DFT results

When LiCa2Pt2 (Immm) is calculated with phonons alone in r2SCAN, at 300 K, the electron MFP at room temperature from r²SCAN is 22.0 nm.
When GaSe (P-6m2) is measured, the formation enthalpy is -159 kJ/mol (298 K). When 2H ε-gallium monoselenide is calculated with r2SCAN, the formation energy from the elements is -0.69 eV/atom.
When CaPI (P21/m) is calculated with rev-vdW-DF2, the formation energy from the elements is -1.21 eV/atom.
When Ga4GeS4 (I-4) is calculated with r2SCAN, the density is 3.98 g cm⁻³, the energy relative to competing phases is 29 meV/atom and the cohesion energy is 3.67 eV/atom.